First-principles data

IrGe [P21/c], on the lattice of IrSi
functional: DFT-HSE06
remark: doubtful
calculated energy band gap: 0.23 eV
experimental value: unstrained IrGe (Pnma): band gap 0 eV (a metal, no gap)

Y4Si2SeS [R3m]
functional: vdW-DF-C09
calculated energy band gap: 0.00 eV

Al4Ni5W [P4/mmm], with the lattice vectors of WIr5Al4
functional: DFT-HSE06
calculated energy band gap: 0.00 eV

HfPtSe4 [P1]
functional: HSE06+D3(BJ)
calculated energy band gap: 1.09 eV